Computed values

crystal  space group  theory  result  experiment
orthorhombic BF₄Rb  Pnma, no. 62  HSE  computed Eg^dir 10.02 eV; computed fundamental gap including spin–orbit effects 10.00 eV; ρ 2.96 g/cc; formation energy with respect to competing phases -295 meV atom⁻¹  -
AlPRb  C2/m, no. 12  HSE  computed Eg^dir 1.62 eV  -
CuO₉P₃  P2₁2₁2₁, no. 19  r²SCAN+U  computed Eg^dir 1.09 eV  -
CsNaS  P4/nmm, no. 129  HSE  computed Eg^dir 3.73 eV  -
BeCdP₄Si₂  I4̄, no. 82  HSE  computed Eg^dir 2.07 eV  -
melilite-type Ba₂Ge₂MgO₇  -  HSE  computed Eg^dir 5.66 eV; ρ 4.71 g/cc; formation energy with respect to competing phases -19 meV atom⁻¹  -
In₂S₂Te  I4₁md, no. 109  HSE  computed Eg^dir 2.51 eV  -
farringtonite (Mg₃O₈P₂)  -  HSE  computed Eg^dir 7.12 eV; ρ 2.73 g/cc; formation energy with respect to competing phases -69 meV atom⁻¹  density 2.74 g/cm³ (farringtonite, measured specific gravity)
BaMgCl4  I41/a  r²SCAN+rVV10  computed Eg^dir 6.05 eV  -
Au₂O₇Se₂  Pba2, no. 32  HSE06+D3  computed Eg^dir 3.09 eV; ρ 6.98 g/cc; formation energy with respect to competing phases 37 meV atom⁻¹  -
AlInTe₂  I4/mcm, no. 140  HSE  computed Eg^dir 0.35 eV; ρ 5.33 g/cc; formation energy with respect to competing phases 4 meV atom⁻¹  -
Fe₂MgO₆Pd  R3, no. 146  HSE  computed Eg^dir 2.56 eV; ρ 5.51 g/cc; formation energy with respect to competing phases 71 meV atom⁻¹  -
I₃LiSn  Cmc2₁, no. 36  HSE06+D3  computed Eg^dir 2.85 eV; ρ 4.62 g/cc; formation energy with respect to competing phases 45 meV atom⁻¹  -
double perovskite Ba2ScTaO6  Fm-3m  r²SCAN  computed Eg^dir 3.63 eV  band gap 4.66 eV (powder, diffuse reflectance)
Al₂SiTe  I4̄2d, no. 122  HSEsol  computed Eg^dir 1.48 eV; ρ 3.36 g/cc; formation energy with respect to competing phases 41 meV atom⁻¹  -
orthorhombic LaO₃Sc  Pnma, no. 62  HSE  computed Eg^dir 5.85 eV; computed fundamental gap including spin–orbit effects 5.82 eV  band gap 6.0 eV (onset of optical conductivity)